Crystal	Symmetry	System	Theory	Remark	Volume [Å³/atom]	expt.
In2Al2NAs3	Amm2	-	HSE	-	21.7	-
B2 ScCu	#221	-	GGA-PBEsol	-	16.6	volume 17.26 Å³/atom (diffraction)
SnGe2SiO8	#10	-	GGA-PBEsol	-	9.7	-
Pb2Hg2ZnS5	#119	-	GGA-PBEsol	-	27.0	-
Y6In2GaP3	#12	-	r2SCAN+SOC	-	25.7	-
InGa3As2Sb2	#38	-	SG4	-	26.9	-
SrMg2InGe	#107	-	LDA	-	24.1	-
AuCuSn	Imm2	-	r2SCAN+SOC	-	19.3	-
cubic perovskite strontium metasilicate	-	pressure: 15 GPa	r2SCAN+D4	-	9.2	SrSiO3 (C2/c) at ambient pressure: volume 14.87 Å³/atom (293 K, diffraction)
K2Be2PAs	#187	-	rSCAN	-	21.7	-
TiNbAl2	#123	-	HSE	-	16.2	-
Cs2Li3At5	C2/m	+1.2% biaxial strain in the (100) plane	PET-MAD-S 1.6 (machine-learned potential)	doubtful: it relaxed to a cell whose proportions differ from the given one's by over 8%	45.0	-
La2Lu4CuAg	#107	-	optPBE-vdW	-	27.7	-
Ti4AuAg	#65	-	SevenNet-0 (machine-learned potential)	-	17.2	-
TaNbN	#157	-	MACE-MPA-0 (machine-learned potential)	-	13.7	-
NbMo	#65	-	r²SCAN	-	16.7	-
SrCdO2	#123	-	MS-PBEl	-	16.4	-
ZrTaFeAl3	R3m	-	EAM (force field)	doubtful: it relaxed to a cell whose proportions differ from the given one's by over 8%	16.5	-
TaSi	Pnma	-	r2SCAN+SOC	-	15.1	-
GeSb2S4	#166	-	rVV10	-	24.0	-
Hf3TiN4	#139	-	GGA-PBEsol	-	11.0	-
PdNiAgSn	#119	-	rev-vdW-DF2	-	15.8	-
BiRhBr6	#5	-	PET-MAD-S 1.6+D3(BJ) (machine-learned potential)	-	30.6	-
BaCaAu2Bi2	#164	-	GGA-PBEsol	-	28.4	-
SrMn2P2	#164	-	r²SCAN	doubtful: it relaxed to a cell whose proportions differ from the given one's by over 8%	22.1	-
Y2Pt2Au	Immm	-	BEEF-vdW	-	21.9	-
Ta3TiW4	#123	-	GGA-PBEsol	-	16.3	-
α-rubidium azide	-	-	LDA	-	16.8	-
CaNi3Al2	#191	-	MACE-MPA-0 (machine-learned potential)	-	15.3	-
Ta5Cr	#123	-	GGA-PBEsol	-	16.6	-
Cu10SnGe	#12	-	HSE	-	13.0	-
CuAg2Sn	#12	-	SOGGA	-	16.6	-